AlInN₂ (aluminum indium nitride) in R3m, No. 160, +2% biaxial strain parallel to (0001), zero out-of-plane strain | PBEsol | mean distance to the nearest neighbour: 1.973 Å | shortest distance from In to its first shell of neighbours: 2.121 Å | longest distance from In to its first shell of neighbours: 2.194 Å
intermetallic NiPt in P6̄m2, No. 187, ε_[0001] = +2.4%, uniaxial | PBEsol | density of states within about 0.2 eV of the Fermi level: 1.774 states/eV per atom | mean Fermi velocity: 2.501 10⁵ m/s | spin polarisation near the Fermi level: -76.94 % | largest spin moment on one atom: 0.852 μB | uniaxial stress, positive in tension: 6.303 GPa; vs experimental value: unstrained Ni0.5Pt0.5 (alloy, Fm-3m): ordered moment = 0.28 μB (for Ni, magnetic diffuse neutron scattering)
Nb₂WTiO₈ (niobium tungsten titanium oxide) in Pm, No. 6, (001) biaxial strain, ε = +1.6% | SCAN | density of states within about 0.4 eV of the Fermi level: 0.485 states/eV per atom
IrCu in Pm-3m | RPBE | mean Fermi velocity: 3.353 10⁵ m/s | spin polarisation near the Fermi level: -6.48 % | energy relative to the CuPt type structure: 224.8 meV/atom
intermetallic TiCu in P6̄m2, No. 187 | PBEsol (remark: without LO-TO splitting) | highest zone-center phonon frequency: 251 cm-1
Zn4SnSiO8 in I-4 | PBE | mean electron effective mass: 0.27 m_e
GaSbP₆ in R3m, No. 160, +2% biaxial strain parallel to (0001), zero out-of-plane strain | PBEsol | density of states within about 0.2 eV of the Fermi level: 0.196 states/eV per atom | energy relative to the unstrained cell: 7.737 meV/atom | mean in-plane stress, positive in tension: 3.241 GPa
ZnSn3O4 in P4mm, at 1 GPa | rev-vdW-DF2 | lattice constant a: 3.859 Å | lattice constant c: 9.113 Å | density: 5.941 g/cm³ | mean distance to the nearest neighbour: 2.153 Å | shortest distance from O to its first shell of neighbours: 2.003 Å | longest distance from O to its first shell of neighbours: 2.261 Å
Mg₃Zn₃SSe₅ in Cm, No. 8, (001) biaxial strain, ε = +0.75% | PET-OMAD-S (machine-learned potential) | volume: 23.8 Å³/atom
anti-ThCr2Si2-type Er₂BiO₂ in I4/mmm, No. 139 | rSCAN | spin polarisation near the Fermi level: -94.55 % | largest spin moment on one atom: 2.756 μB
RbAg4In6 in P-6m2 | SevenNet-l3i5 (machine-learned potential) | formation energy: -0.09 eV/atom
Ti2HfO5 in Cm, -2.4% biaxial strain in the (001) plane | r2SCAN | density of states within about 0.4 eV of the Fermi level: 0.288 states/eV per atom | energy relative to the unstrained cell: 16.39 meV/atom | mean in-plane stress, positive in tension: -9.647 GPa
AlB2-type YB₂ | LDA | volume: 11.6 Å³/atom; vs experimental value: volume = 12.12 Å³/atom (diffraction)
InGa₃S₄ (indium gallium sulfide) in P3m1, No. 156 | r2SCAN+D3(BJ) (remark: without LO-TO splitting) | highest zone-center phonon frequency: 354 cm-1
FeCoB2 in P21/m, -0.8% biaxial strain in the (001) plane | PBE | net magnetic moment: 0.27 μB/atom
In₂AlN₃ (indium aluminum nitride) in P3m1, No. 156 | PET-OMat-S (machine-learned potential) | volume: 14.2 Å³/atom